Task: estimate the a Pourbaix diagram (r²SCAN, with tabulated energies of ions and oxides) result for titanium osmium silicide (Ti<sub>2</sub>Os<sub>3</sub>Si) [Immm] (pH: 7).
Answer: thermodynamic driving force for aqueous decomposition at pH 7 and a potential of 0 V 1.39 eV per atom, atomic fraction lost to dissolution or gas evolution at pH 7 and 0 V (excluding O and H) 17 % and Pilling–Bedworth ratio for the O-containing solids formed at pH 7 and 0 V 0.7